{"formula": "Ag3Pb", "sg": "Pm-3m, cubic", "xc": "PBE", "theoretical energy gap [eV]": 0.00}
{"formula": "rock-salt potassium chloride", "sg": "Fm-3m, cubic", "observed": "bulk modulus 18.1 GPa (sylvite, single crystal, 298 K, adiabatic)", "xc": "PBEsol", "bulk elastic modulus [GPa]": 19}
{"formula": "cristobalite-type boron phosphate", "sg": "I-4, tetragonal", "case": "+0.5% (001) biaxial strain", "xc": "HSE06@PBE", "theoretical energy gap [eV]": 9.55}
{"formula": "AsAlNSb", "sg": "R3m, rhombohedral", "case": "with the lattice vectors of InAlNSb", "xc": "PBEsol", "theoretical energy gap [eV]": 0.00}
{"formula": "beta-Sn", "sg": "I41/amd", "case": "at 3 GPa", "observed": "Sn (I41/amd) at ambient pressure: volume 27.06 Å³/atom (298 K, diffraction)", "xc": "GFN1-xTB (tight binding)", "cell volume per atom [A^3/atom]": 21.7}
{"formula": "TiCoCu2", "sg": "P4mm, tetragonal", "xc": "PW91", "mean Fermi speed [10⁵ m/s]": 2.813}
{"formula": "MgCdHgS3", "sg": "P3m1, trigonal", "xc": "PET-OMAD-S (machine-learned potential)", "bulk elastic modulus [GPa]": 58}
{"formula": "B2 MgLa", "sg": "Pm-3m, cubic", "case": "uniaxial strain ε = -2% along [001]", "xc": "r2SCAN", "ab-plane electron-phonon resistivity at 300 K [μΩ cm]": 58.45, "ρ_ph(300 K) along c [μΩ cm]": 62.76, "electron-phonon mass enhancement parameter λ": 0.644, "electronic mean free path at T = 300 K [nm]": 2.893}
{"formula": "Li3In2", "sg": "R-3m, rhombohedral", "xc": "r2SCAN", "ab-plane electron-phonon resistivity at 300 K [μΩ cm]": 10.56, "ρ_ph(300 K) along c [μΩ cm]": 16.22, "electron-phonon mass enhancement parameter λ": 0.327, "electronic mean free path at T = 300 K [nm]": 14.75}
{"formula": "wurtzite aluminum nitride", "case": "under 6 GPa pressure", "xc": "PBE", "electron effective mass [m_0]": 0.30}
{"formula": "GaBAs2", "sg": "P-4m2", "xc": "PBEsol", "max. Γ phonon freq. (computed cell) [1/cm]": 606.1}
{"formula": "Ti", "sg": "Fm-3m", "case": "+1.6% biaxial strain in the (111) plane", "xc": "LDA", "basal-plane ρλ [10⁻¹⁶ Ω m²]": 5.207, "ρλ along the c-axis [10⁻¹⁶ Ω m²]": 5.668}
{"formula": "ZrNb2CN2", "sg": "I4/mmm", "xc": "PBEsol", "electronic density of states near the Fermi level (within about 0.2 eV) [states/eV per atom]": 0.412, "polycrystalline shear modulus in the Voigt-Reuss-Hill approximation [GPa]": 162.6, "E_Hill [GPa]": 411.8, "elastic constant C11 [GPa]": 493.5, "elastic constant C12 [GPa]": 264.5, "elastic constant C13 [GPa]": 111.5}
{"formula": "rubidium hexachloroplumbate", "sg": "Fm-3m, cubic", "xc": "r2SCAN", "theoretical energy gap [eV]": 1.56}
{"formula": "B2 ruthenium monosilicide", "xc": "PBEsol", "remark": "doubtful", "electronic density of states near the Fermi level (within about 0.2 eV) [states/eV per atom]": 0.113}
{"formula": "C15 lanthanum dialuminide", "observed": "a = 8.12 Å (Cu2Mg type (C15)), density 4.74 g/cm³ (X-ray density)", "xc": "PBEsol", "a-axis lattice constant [Å]": 8.062, "density [g/cm^3]": 4.889, "average nearest-neighbor distance ⟨d_NN⟩ [Å]": 3.014}
{"formula": "T2-MgAl2C2", "case": "-0.8% (11-20) biaxial strain", "xc": "HSE06", "theoretical energy gap [eV]": 2.50}
{"formula": "rock-salt ZnO", "sg": "Fm-3m", "observed": "bulk modulus 191 GPa (powder, 300 K, X-ray P-V-T Birch-Murnaghan fit)", "xc": "LDA", "bulk elastic modulus [GPa]": 209}
{"formula": "δ-AuSn", "sg": "P63/mmc, hexagonal", "case": "under 4 GPa pressure", "xc": "PBEsol", "dilatation ΔV/V [%]": -3.902}
{"formula": "cubic YSn3", "observed": "Debye temperature 210 K (calorimetric)", "xc": "PET-OMAD-S (machine-learned potential)", "longitudinal wave speed c_L in a polycrystal [km/s]": 3.134, "speed of sound (shear waves, polycrystal) [km/s]": 1.111, "Debye temperature derived from elastic moduli [K]": 128.4}
{"formula": "rock-salt quicklime", "sg": "Fm-3m, cubic", "case": "uniaxial strain ε = +0.8% along [111]", "observed": "unstrained CaO (NaCl type, Fm-3m): smallest direct gap 6.88 eV (single crystal, 2 K, direct gap at X point)", "xc": "PBE0@PBE", "theoretical minimum direct band gap [eV]": 6.761}
{"formula": "TiTaRu2", "sg": "P-6m2, hexagonal", "xc": "r2SCAN", "basal-plane ρλ [10⁻¹⁶ Ω m²]": 7.438, "ρλ along the c-axis [10⁻¹⁶ Ω m²]": 12.02}
{"formula": "rock-salt titanium nitride", "sg": "Fm-3m, cubic", "case": "uniaxial strain ε = +2.4% along [001]", "xc": "MACE-MPA-0 (machine-learned potential)", "energy difference ΔE with respect to the unstrained lattice [meV per atom]": 7.977, "uniaxial stress (tension positive) [GPa]": 10.70}
{"formula": "beta-lithium antimonide", "case": "uniaxial ε_[110] = +1.6%, ε_⊥ = 0", "xc": "PBEsol+D3", "hole effective mass (harmonic mean over directions) [m_0]": 0.268, "energy difference ΔE with respect to the unstrained lattice [meV per atom]": 1.256, "uniaxial stress (tension positive) [GPa]": 1.489}